First-principles data

With MACE-MPA-0 (machine-learned potential), we obtain for thortveitite (Sc2Si2O7) (space group C2/m) a volume of 12 Å³ per atom. Measurements on Sc2Si2O7 (C2/m) find a volume of 11.47 Å³/atom (diffraction).

Calculations on H4CoO2Br2 (space group C2/m) with MACE-MPA-0 (machine-learned potential) (remark: doubtful: the cells may differ in a second way, such as a distortion that only some of them made, so their differences needn't come from the stated change) yield a volume of 16 Å³ per atom.

Calculations on SrCdSSe (space group R3m) with B1WC yield a volume of 24 Å³ per atom.

With r2SCAN meta-GGA, we obtain for ScMnAu2 (space group P4/mmm) (remark: not the ground state) a volume of 18 Å³ per atom.

Calculations on GeSi4C (space group Imm2) (+0.8% uniaxial strain along [010]) with DFT (PBEsol) yield a volume of 17 Å³ per atom.

With SevenNet-l3i5 (machine-learned potential), we obtain for Ta3MoO8 (space group I4/mmm) (remark: doubtful: the cell's symmetry or starting geometry may have kept it from a lower structure) a volume of 11 Å³ per atom.

With r2SCAN meta-GGA, we obtain for ordered Hf$_3$Zr$_{0.5}$Ti$_{0.5}$As (space group P4/mmm) a volume of 24 Å³ per atom.

With r2SCAN+rVV10, we obtain for MoIrAu (space group P2$_1$/m) a volume of 15 Å³ per atom.

Calculations on C$_8$H$_{24}$Al$_2$N$_2$ (space group P2$_1$/c) with r2SCAN+D4 yield a volume of 9 Å³ per atom. When C8H24Al2N2 (P21/c) is measured, the volume is 9.71 Å³/atom (293 K, diffraction).

Calculations on Nb$_3$Mo$_3$GaGe (space group R3) with DFT (PBEsol) yield a volume of 16 Å³ per atom.

Calculations on BaYMn$_4$P$_4$ (space group P4/mmm) (under 4.5 GPa pressure) with DFT-LDA (remark: doubtful) yield a volume of 15 Å³ per atom.

Calculations on Ni$_3$GeS$_4$ (space group Pmm2) with DFT (PBEsol) yield a volume of 16 Å³ per atom.

Calculations on Ti$_6$PtIn (space group Pm$\bar{3}$) (under 3 GPa pressure) with DFT (PBEsol) yield a volume of 16 Å³ per atom.

With PET-OMAD-S (machine-learned potential), we obtain for Cu$_2$SnP$_2$ (space group I$\bar{4}$2d) a volume of 18 Å³ per atom.

With DFT (PBEsol), we obtain for HfZrB (space group P2/m) (biaxial ε$_∥$ = -1.6%, (001) plane) a volume of 16 Å³ per atom.

With rVV10, we obtain for PtTaNbTe$_6$ (space group Cm) (biaxial ε$_∥$ = -1.5%, (001) plane) a volume of 28 Å³ per atom.

Calculations on Zr$_3$Pt$_2$Si$_4$ (space group C2/m) (biaxial ε$_∥$ = -0.75%, (010) plane) with r2SCAN meta-GGA yield a volume of 17 Å³ per atom.

Calculations on ordered Ba$_{1.5}$Ca$_{0.5}$Ag$_2$SeTeF$_2$ (space group I4mm) with DFT (PBEsol) yield a volume of 22 Å³ per atom.

Calculations on RhPtAgAl (space group F$\bar{4}$3m) with PET-MAD-S 1.6 (machine-learned potential) yield a volume of 15 Å³ per atom.

Calculations on MgSn$_2$I$_6$ (space group C2/m) with rev-vdW-DF2 yield a volume of 39 Å³ per atom.

With DFT (PBEsol), we obtain for HfZrPt2AlBi (space group I-4, #82) (under uniaxial strain of +1% in the [001] direction) a volume of 21 Å³ per atom.

With GFN1-xTB (tight binding), we obtain for HfTi3Se8 (space group C2/m) (+0.75% biaxial strain in the (001) plane) (remark: doubtful: it relaxed to a cell whose proportions differ from the given one's by over 8%) a volume of 21 Å³ per atom.

With DFT-LDA, we obtain for Zr$_2$Sn (space group I4/mcm) a volume of 22 Å³ per atom.

With SevenNet-l3i5 (machine-learned potential), we obtain for Hf$_2$Mn$_3$Fe (space group R$\bar{3}$m) (biaxial ε$_∥$ = +2.25%, (10$\bar{1}$0) plane) a volume of 15 Å³ per atom.